First-principles data

formula & space group & system & functional & remark & result & expt. \\
\hline
HfZrS2Se2 & C2 & C2 order with 50% unlike pairs & HSE06@PBE & - & theoretical band-gap energy 2.80 eV & - \\
SrPbZrTiO6 & Pmm2 & +1.5% uniaxial strain along [001] & PBE & - & theoretical band-gap energy 2.39 eV & - \\
ZnAgLuPr & No. 99 & - & PBEsol & doubtful & E$_f$ -0.26 eV per atom & - \\
WSbI & No. 187 & - & rev-vdW-DF2 & - & DOS within ~0.2 eV of E$_F$ 0.923 states/eV per atom & - \\
Sn$_2$Hf$_2$S$_7$Se & No. 8 & +2% uniaxial strain along [001] & r2SCAN & - & theoretical band-gap energy 0.46 eV & - \\
Ga$_3$PAs$_2$ & No. 119 & - & LDA & - & bulk modulus K 79 GPa & - \\
Ga & - & nanosheet & HSEsol & - & theoretical band-gap energy 0.00 eV & - \\
GaCuBr$_4$ & No. 12 & +0.5% uniaxial strain along [010] & PBE+D3(BJ) & - & strain-induced change in total energy 0.209 meV atom⁻¹ & - \\
Mo$_3$WZr$_2$N$_6$ & No. 156 & - & r2SCAN & - & volume 10.7 Å^3/atom & - \\
cubic perovskite BiAlO3 & Pm-3m & - & PBE+D3(BJ) & - & lowest ω$_{opt}$(Γ) (< 0 if imaginary) -159.4 cm⁻¹; orientationally averaged electronic relative permittivity ε$_r$,∞ 7.996; static refractive index n(0) averaged over directions 2.828; birefringence (n$_e$ − n$_o$) 0.000 & - \\
TiHfSrBaO$_6$ & No. 216 & -0.8% biaxial strain in the (001) plane & RPBE & - & theoretical band-gap energy 2.52 eV & - \\
ordered W$_{0.25}$Mo$_{0.75}$Te$_2$ & No. 44 & +2% biaxial strain in the (010) plane & PBE & - & hole effective mass (harmonic mean over directions) 1.207 m_0 & - \\
Zn$_2$HgMg$_3$O$_6$ & No. 156 & - & PBEsol & - & volume 12.6 Å^3/atom & - \\
WSnNa$_2$O$_6$ & No. 148 & - & PBEsol & - & C$_{13}$ 89.49 GPa; C$_{33}$ 231.1 GPa; C$_{44}$ 35.29 GPa & - \\
CoFeC4 & R-3m & - & PET-OMat-S (machine-learned potential) & - & C$_{11}$ -5392 GPa; C$_{12}$ 6165 GPa; C$_{13}$ 164.7 GPa; C$_{33}$ 426.5 GPa; C$_{44}$ -119.2 GPa & - \\
CoFeB$_2$ & No. 119 & - & LDA & - & E$_f$ -0.51 eV per atom & - \\
wurtzite GaN & - & at 16 GPa & PW91 & - & volume 11.3 Å^3/atom & GaN (P63mc) at ambient pressure: volume 11.52 Å³/atom (diffraction) \\
CdAgNiMn & No. 99 & on the lattice of MnNiAgGa & PBE & - & mean nearest-neighbour distance 2.620 Å; ⟨d⟩ from the Cd site to its 12 NNs 2.740 Å & - \\
CuFeF4 & Cmmm & - & PBE & doubtful: it includes the strain energy of another functional's geometry & E$_f$ -1.79 eV per atom & - \\
AuNiCu4Ga4 & P4mm & - & r2SCAN & doubtful: it includes the strain energy of another functional's geometry & E$_f$ 0.00 eV per atom & - \\
Ti4Pt3NiGe4 & R3m & +3% biaxial strain in the (0001) plane & r2SCAN & - & a-axis lattice constant 4.278 Å; length of lattice vector c 39.89 Å; theoretical density 8.869 g cm⁻³; mean nearest-neighbour distance 2.521 Å; shortest Ni–neighbor distance in the first coordination shell 2.401 Å; maximum distance from Ni to its first-shell neighbors 2.572 Å & - \\
LiAsO3 & R3m & - & r2SCAN+D3(BJ) & - & hole effective mass (harmonic mean over directions) 1.920 m_0 & - \\
Ni$_9$Mn$_3$Tm$_2$P$_7$ & No. 174 & - & PBE & - & volume 12.3 Å^3/atom & - \\
PtRb$_2$C$_2$ & No. 164 & on the lattice of Cs2PtC2 & HSE06 & - & theoretical direct band gap 1.600 eV & - \\
Al$_2$Ti$_5$C$_3$ MAX phase & - & +3% biaxial strain in the (0001) plane & LDA & - & a-axis lattice constant 3.114 Å; length of lattice vector c 47.05 Å; theoretical density 4.153 g cm⁻³; mean nearest-neighbour distance 2.251 Å; shortest C–neighbor distance in the first coordination shell 2.070 Å; maximum distance from C to its first-shell neighbors 2.195 Å & unstrained Al2Ti5C3 (R-3m): a = 3.064, c = 48.23 Å (powder, X-ray diffraction) \\
open-framework Si (Si24) & - & - & revPBE & doubtful: it includes the strain energy of another functional's geometry & total energy with respect to the diamond structure 84.61 meV atom⁻¹ & - \\
In3TeSeS & Cm & +2% biaxial strain in the (100) plane & PBE+D3(BJ) & - & maximum distance from S to its first-shell neighbors 2.598 Å; (100) out-of-plane strain -1.070 % & - \\
Sn$_2$MgO$_5$ & No. 63 & +2% uniaxial strain along [010] & rigid-ion Morse (force field) & - & volume 13.1 Å^3/atom & - \\
Mo$_4$S$_3$Se$_2$Te$_3$ & No. 6 & - & HSE06@PBE & - & theoretical band-gap energy 0.99 eV & - \\
Rb$_2$Mg$_2$SbBi & No. 99 & - & PET-OMat-S (machine-learned potential) & - & E$_f$ -0.51 eV per atom & - \\
KCsGe$_2$Cl$_6$ & No. 123 & at 3 GPa & PBEsol & - & volume change -7.747 % & - \\
InSc$_2$YN$_4$ & No. 25 & - & PET-OMat-S+D3(BJ) (machine-learned potential) & - & lowest ω$_{opt}$(Γ) (< 0 if imaginary) 108.4 cm⁻¹ & - \\